{"formula": "monoclinic Mo4Se5Te3", "sg": "Pm, #6", "xc": "PET-OMat-S+D3(BJ) (machine-learned potential)", "V/N [Å³ per atom]": 21.6}
{"formula": "orthorhombic Na2La2Sb2O", "sg": "Imm2, #44", "xc": "MACE-MPA-0 (machine-learned potential)", "V/N [Å³ per atom]": 27.5}
{"formula": "tetragonal GaPO4", "sg": "I-4, #82", "experiment": "GaPO4 (P3121): volume 12.60 Å³/atom (173 K, diffraction)", "xc": "PET-OMAD-S (machine-learned potential)", "V/N [Å³ per atom]": 15.1}
{"formula": "rhombohedral Sn3Si4Ge7", "sg": "R3m, #160", "case": "+1.6% (0001) biaxial strain", "xc": "PET-MAD-S 1.6 (machine-learned potential)", "V/N [Å³ per atom]": 25.0}
{"formula": "cubic NaHg3", "sg": "Pm-3m, #221", "xc": "DFT (PBEsol)", "V/N [Å³ per atom]": 23.3}
{"formula": "tetragonal Zn4NSbBr2", "sg": "I-4m2, #119", "xc": "PBE+D3", "V/N [Å³ per atom]": 19.9}
{"formula": "tetragonal BaSrZr2O6", "sg": "P4/mmm, #123", "xc": "DFT (PBE)", "V/N [Å³ per atom]": 14.9}
{"formula": "rhombohedral TaNb2V2N5", "sg": "R3m, #160", "case": "2 GPa", "xc": "PET-OMAD-S (machine-learned potential)", "V/N [Å³ per atom]": 9.7}